Simulation summary

Compound  Space group  Case  Theory  Remark  Result  observed
monoclinic CuGaCl$_{4}$  P2/m  -  PBE+D3  -  formation energy per atom -0.89 eV/atom  -
CeCuBi  F-43m  -  PBEsol  doubtful  mean density of states in a window of roughly ±0.2 eV centred on E$_{F}$ 2.320 states/eV per atom; spin polarization around the Fermi energy 27.62 %  -
orthorhombic tridymite (SiO$_{2}$)  C222$_{1}$  -  PBE  doubtful  direction-averaged hole mass m$_{h}$ (harmonic mean) 2.471 m_0  -
cubic W$_{2}$Fe$_{21}$C$_{6}$  Fm$\bar{3}$m  -  PBE  -  cell length a 10.47 angstrom  a = 10.533 Å (D8_4 ordered)
monoclinic TaPtSe$_{4}$  C2/m  under 4 GPa  PBE+D3(BJ)  -  cell length a 12.60 angstrom; b-axis lattice constant 3.563 angstrom; unit-cell parameter c 6.121 angstrom; density 9.547 g cm⁻³; mean nearest-neighbor separation 2.543 angstrom; minimum first-shell distance around Ta 2.559 angstrom  -
orthorhombic LiYAgP$_{2}$  Pmmm  [010] axis strained uniaxially by +1%  PET-MAD-S 1.6 (machine-learned potential)  -  cell volume per atom 17.6 Å^3/atom  -
hexagonal In$_{2}$SeS  P$\bar{6}$m2  -  rev-vdW-DF2  doubtful: the gap is so narrow that the bands may be inverted  electron band mass 0.07 m_0  -
monoclinic Ni$_{2}$GeSi  P2$_{1}$  ε$_{biax}$ = +2.4% in the (001) plane, all other strains zero  PBEsol  -  mean density of states in a window of roughly ±0.2 eV centred on E$_{F}$ 0.395 states/eV per atom; E$_{strain}$ 14.62 meV atom⁻¹; average of the two in-plane principal stresses (tension taken as positive) 7.738 GPa  -
trigonal GeSc$_{3}$SbSe$_{7}$  P3m1  -  rVV10  -  lowest optical phonon frequency at Γ (imaginary shown as negative) 16.65 cm⁻¹  -
ScGaAl2N4  Cm  at 5 GPa  PBE  -  cell volume per atom 11.6 Å^3/atom  -
cubic TiAl$_{3}$  -  -  PET-OMat-S (machine-learned potential)  -  bulk modulus K 101 GPa  TiAl3 (I4/mmm): bulk modulus 97 GPa (ultrasonic pulse echo)
Sr2AlBiO6  Fm-3m  -  PBEsol  -  theoretical energy band gap 0.25 eV  -
PbFCl-type BaFCl  -  [110] axis strained uniaxially by +1%  AM05  -  cell volume per atom 23.6 Å^3/atom  unstrained BaFCl (P4/nmm): volume 23.25 Å³/atom (diffraction)
trigonal W$_{3}$MoS$_{2}$Se$_{6}$  P3m1  (0001)-plane biaxial strain: -1.6%  GFN1-xTB (tight binding)  -  electron band mass 1.07 m_0  -
Ta3VO10  Pm  -  WC  doubtful  electron band mass 1.68 m_0  -
hexagonal W$_{2}$TaN$_{3}$  P$\bar{6}$m2  -  PBEsol  -  mean density of states in a window of roughly ±0.2 eV centred on E$_{F}$ 0.444 states/eV per atom  -
rhombohedral Co$_{3}$NiGe$_{4}$  R3  (0001)-plane biaxial strain: -1.6%  LDA  -  E$_{strain}$ 6.279 meV atom⁻¹; average of the two in-plane principal stresses (tension taken as positive) -5.467 GPa  -
PbCdSe2  P-6m2  -  r2SCAN+rVV10  -  cell length a 4.295 angstrom; unit-cell parameter c 17.33 angstrom; density 5.730 g cm⁻³; mean nearest-neighbor separation 2.700 angstrom  -
trigonal GaAl$_{3}$B$_{2}$N$_{6}$  P3m1  -  PBE  -  cell volume per atom 9.3 Å^3/atom  -
trigonal Co$_{2}$NiCu$_{2}$  P3m1  [0001] axis strained uniaxially by -1.5%  PET-OMat-S (machine-learned potential)  -  E$_{strain}$ 2.061 meV atom⁻¹; applied uniaxial stress (σ > 0 for tension) -3.943 GPa  -
monoclinic In$_{3}$GaTe$_{4}$  Cm  -  PBE+D3(BJ)  -  avg. NN distance at the Te site (3 neighbors) 2.819 angstrom  -
NbW2MoS8  Pmm2  +1% biaxial strain in the (010) plane  GFN1-xTB (tight binding)  -  mean density of states in a window of roughly ±0.4 eV centred on E$_{F}$ 0.305 states/eV per atom; E$_{strain}$ 2.231 meV atom⁻¹; average of the two in-plane principal stresses (tension taken as positive) 1.867 GPa  -
zinc-blende FeN  -  (001)-plane biaxial strain: +1.2%  r2SCAN  -  cell volume per atom 9.4 Å^3/atom  unstrained FeN (F-43m): volume 9.99 Å³/atom (diffraction)
TlBiSe2  R-3m  +2% biaxial strain in the (0001) plane, other dimensions held  revPBE  -  E$_{strain}$ 5.901 meV atom⁻¹; average of the two in-plane principal stresses (tension taken as positive) 1.440 GPa  -
zinc-blende SiGe  -  (110)-plane biaxial strain: +0.8%  PBEsol  -  E$_{strain}$ 1.468 meV atom⁻¹; average of the two in-plane principal stresses (tension taken as positive) 1.461 GPa  -
rhombohedral BaSc$_{2}$NbO$_{6}$  R32  -  PBEsol  -  density of states at the Fermi level 0.633 states/eV per atom  -
orthorhombic SbSBr  Pnma  ε$_{biax}$ = +2.4% in the (100) plane, all other strains zero  PBE+D3(BJ)  -  mean nearest-neighbor separation 2.657 angstrom; minimum first-shell distance around Sb 2.507 angstrom; longest Sb–neighbour distance in the first coordination sphere 2.955 angstrom  -
Ti12In2TlSn  P-6m2  +1.5% uniaxial strain along [0001]  PBE  -  theoretical energy band gap 0.00 eV  -
C  -  isolated sheet  optB86b-vdW  doubtful  workfunction 4.36 eV  -
tetragonal MnFeNi$_{6}$  P4/mmm  (001)-plane biaxial strain: -1.6%  PET-OMat-S (machine-learned potential)  -  cell volume per atom 11.0 Å^3/atom  -
orthorhombic Hf$_{5}$TaN$_{6}$  Amm2  (001)-plane biaxial strain: +0.8%  PBE  -  cell length a 5.503 angstrom; b-axis lattice constant 3.143 angstrom; unit-cell parameter c 16.15 angstrom; density 13.76 g cm⁻³; mean nearest-neighbor separation 2.246 angstrom; minimum first-shell distance around Hf 2.243 angstrom  -
Sc2NbVAl4Sb4  C222  -  PBEsol  -  cell volume per atom 19.0 Å^3/atom  -